How well do first-principles methods describe RbEu3F10 (Fm-3m)?

Volume: calculated: r²SCAN 14.86 Å³/atom | lab: 14.83 Å³/atom (diffraction)